First-principles data

crystal & space group & system & functional & remark & result & experiment \\
\hline
Bi$_2$PbCd & I$\bar{4}$2d & - & WC & doubtful: it includes the strain energy of another functional's geometry & enthalpy of formation 0.19 eV per atom & - \\
Cd3Zn2Se2Te3 & R3m & -1.5% biaxial strain in the (0001) plane & DFT-r2SCAN & - & total energy per atom referenced to zero strain 3.772 meV atom⁻¹; avg. in-plane stress (+ = tension) -1.370 GPa & - \\
ZnMg$_4$O$_5$ & I4/m & - & mTASK & doubtful & m$_h$* (harmonic average over directions) 2.050 m0 & - \\
Pb$_2$Se$_3$S & Fmm2 & - & DFT-PBEsol & doubtful: the cell and its end members may not have kept one structure & energy relative to the composition-weighted average of PbSe$_2$ and PbS$_2$ in their I4/mcm forms 10.22 meV atom⁻¹ & - \\
Ge & P43212 & +1.12% shear strain between [110] and [001] & DFT-PBEsol & - & total energy per atom referenced to zero strain 0.394 meV atom⁻¹; shear component of the stress tensor 0.551 GPa & - \\
Al$_3$As$_3$Si$_3$Se$_2$S & P31m & - & r2SCAN+D3(BJ) & - & m$_h$* (harmonic average over directions) 0.412 m0; highest phonon frequency at q = 0 for the cell used in the calculation 506.3 cm^-1; energy relative to the composition-weighted average of AlAsSiS and AlAsSiSe in their P3m1 forms -1.816 meV atom⁻¹ & - \\
Ti$_2$ZrN$_3$ & P4/mmm & - & r2SCAN+rVV10 & - & average volume per atom 10.4 A^3/atom & - \\
Al$_3$RhPtRu & Amm2 & - & BLYP & - & calculated E$_{gap}$ 0.00 eV & - \\
Al$_2$SrBa$_2$O$_6$ & C2/m & - & SevenNet-0 (machine-learned potential) & - & enthalpy of formation -2.75 eV per atom & - \\
ZnBiBr & Cmcm & on the lattice of ZnBiI & r2SCAN+D3(BJ) & - & average nearest-neighbor distance 2.595 Å; mean distance between the bromine site and the 2 closest atoms 2.538 Å & - \\
CGe$_{13}$ & I$\bar{4}$m2 & - & DFT-r2SCAN & - & lowest optical phonon frequency at Γ (imaginary shown as negative) 52.35 cm^-1; average lattice thermal conductivity at 300 K 16.90 W/(m·K); κ$_{ph}$(300 K) perpendicular to the c axis 19.22 W/(m·K); isotropic average of the lattice thermal conductivity tensor at 300 K in the absence of isotopic disorder 18.30 W/(m·K) & - \\
NbBSe & R$\bar{3}$m & +0.75% uniaxial strain along [1-100] & r2SCAN+D3(BJ) & - & lowest optical phonon frequency at Γ (imaginary shown as negative) 103.3 cm^-1 & - \\
Al$_3$CoTi$_2$ & R$\bar{3}$m & at 4 GPa & DFT-HSE06 & - & density of states N(E) averaged over approximately E$_F$ ± 0.2 eV 0.512 states/eV per atom & - \\
GaFe$_5$ & C2/m & +1.6% uniaxial strain along [010] & DFT-r2SCAN & - & density of states N(E) averaged over approximately E$_F$ ± 0.2 eV 0.493 states/eV per atom; spin polarization near the Fermi level -23.57 %; max. atomic spin moment m$_s$ 2.739 μB; total energy per atom referenced to zero strain 2.353 meV atom⁻¹; uniaxial stress (tension positive) 3.820 GPa & - \\
CdZn3Se4 & R3m & - & DFT-PBEsol & doubtful & c-axis κ$_{lat}$ at 300 K 5.009 W/(m·K) & - \\
Ga$_3$InZn$_2$O$_8$ & R$\bar{3}$m & - & DFT-PBEsol & without LO-TO splitting & highest Γ-point phonon frequency 650 cm^-1 & - \\
orthorhombic PtGe & - & -1.5% biaxial strain in the (100) plane & vdW-DF2 & - & density of states N(E) averaged over approximately E$_F$ ± 0.2 eV 0.338 states/eV per atom; total energy per atom referenced to zero strain 2.547 meV atom⁻¹; avg. in-plane stress (+ = tension) -1.601 GPa & - \\
SnFeMn$_2$ & F$\bar{4}$3m & - & TM & - & net magnetic moment μ 1.93 μB per atom & SnFeMn2 (alloy, P63/mmc): saturation moment per atom = 1.045 μB (5 K, neutron powder diffraction) \\
Ni$_2$Mn$_3$ & P4/mmm & - & OFR2 & doubtful: it includes the strain energy of another functional's geometry & enthalpy of formation -0.06 eV per atom & - \\
Ni$_6$TaHf & P$\bar{6}$m2 & - & DFT-HSE06 & - & lowest optical phonon frequency at Γ (imaginary shown as negative) 90.99 cm^-1 & - \\
TaNb$_2$HfC$_4$ & Pmm2 & - & optB88-vdW & - & average volume per atom 11.7 A^3/atom & - \\
Nb4AuSiC2 & P-6m2 & - & TPSS & - & density of states N(E) averaged over approximately E$_F$ ± 0.2 eV 0.544 states/eV per atom & - \\
Zr2Ta2AgAu & P4mm & - & HSEsol & - & average volume per atom 18.7 A^3/atom & - \\
Ni$_2$PtSi$_2$ & P4/mbm & - & DFT-PBEsol & - & C$_{33}$ 242.3 GPa; C$_{44}$ 50.43 GPa; Voigt-Reuss-Hill Poisson ratio ν$_{VRH}$ 0.367; speed of sound (longitudinal, polycrystalline) 5.424 km/s; S-wave velocity of the polycrystalline material 2.484 km/s; elastic Debye temperature θ$_D$ 364.0 K & - \\